Simulation summary

At the the RPA on formation and cohesion (on PBEsol's orbitals) level, ZrCd intermetallic in P4/nmm, #129 (remark: from hcp Zr) shows an energy of formation from the elements within the RPA of -0.14 eV/atom.
Experimentally, MgSe (zincblende, F-43m) has a band gap of 4.0 eV. At the r²SCAN level, wurtzite MgSe in P63mc shows a theoretical bandgap energy of 3.36 eV.
According to r²SCAN, PbBiCuFe2S6 in Cm, #8 has a theoretical bandgap energy of 0.58 eV.
According to r2SCAN+U, nickel fluoride (Ni2F5) in P-1, #2 has a cell volume per atom of 11.2 Å^3/atom.
At the a Pourbaix diagram (r2SCAN, with tabulated energies of ions and oxides) level, Zr5GeSb3 in P63/mcm, #193 (pH: 7) shows a ΔG_pbx (pH 7, 0 V) of 2.45 eV/atom, a fraction of atoms, not counting oxygen and hydrogen, that pass into solution or the gas phase at pH 7 and a potential of 0 V of 0.0 % and a Pilling–Bedworth ratio for the O-containing solids formed at pH 7 and 0 V of 1.1.
At the HSE level, calcium zirconium telluride (Ca2ZrTe4) in Cmmm, #65 shows a theoretical bandgap energy of 0.92 eV.
According to r²SCAN, potassium copper oxide (K4CuO4) in P-1, #2 has a crystal density of 2.96 g/cm3, a signed distance to the hull of all other phases (positive above) of 26 meV/atom and an energy of cohesion of 3.24 eV/atom.
At the r²SCAN level, neptunium plutonium boride (NpPuB8) in Cmmm, #65 shows a largest atomic magnetic moment of 4.51 μB, a spontaneous magnetization of 0.00 T, an absolute value of the spin polarization at EF of 0.0 % and a lowest energy among non-FM spin configurations, referenced to FM of -121 meV per magnetic atom.
At the r2SCAN+U level, CoFeF6 in P21/c shows a largest atomic magnetic moment of 4.08 μB, a spontaneous magnetization of 0.00 T and a lowest energy among non-FM spin configurations, referenced to FM of -143 meV per magnetic atom.
According to r²SCAN, calcium rhodium beryllium silicide (Ca3Rh2Be2Si4) in Immm, #71 has a cell volume per atom of 17.7 Å^3/atom.
At the GGA-PBE level, LaHBr2 in P63/mmc, #194 shows a crystal density of 4.24 g/cm3, a signed distance to the hull of all other phases (positive above) of -58 meV/atom and an energy of cohesion of 3.94 eV/atom.
According to PBEsol+U+V (U and V by linear response), Fe7Ge4O16 in P2/m, #10 (element: Fe) has a largest atomic magnetic moment from PBEsol+U+V of 3.98 μB.
At the GGA-PBE level, TiNbMo in P-3m1 shows a cell volume per atom of 16.7 Å^3/atom.
According to HSE, Bi2SiO5 in Aem2 has a theoretical bandgap energy of 3.70 eV.
According to r2SCAN+rVV10, PdICl in Pc, #7 has a cell volume per atom of 26.8 Å^3/atom.
In the lab, CuSO4 (Pnma) shows a formation enthalpy of -769.9 kJ/mol (orthorhombic, 298 K). According to r2SCANh, chalcocyanite (copper sulphate) has a ΔHf of -1.28 eV/atom.